Computed values

Crystal	Space group	System	measured	Method	Atomic volume [Å3/atom]
gamma-GeSi2N4	-	external pressure of 5 GPa	-	PBEsol+D3(BJ)	8.6
chalcopyrite MgSiP2	-	uniaxial [100] strain of +1%	unstrained MgSiP2 (I-42d): volume = 20.65 Å³/atom (diffraction)	r2SCAN	20.8
InAs	P4/nmm, tetragonal	-	InAs (F-43m): volume = 27.79 Å³/atom (diffraction)	r2SCAN+rVV10	24.2
AgBa2ReO6	Fm-3m, cubic	-	-	PBEsol	14.7
ordered PdGe0.5Si0.5	Pmc2_1, orthorhombic	-	-	r2SCAN	15.5
LuScNb2O8	I-4m2	-	-	PBEsol	13.4
Cu4SnSiS6	Cm	-	-	HSE06	19.1
RbAuS2	P4/mbm, tetragonal	-	-	SevenNet-l3i5 (machine-learned potential)	27.4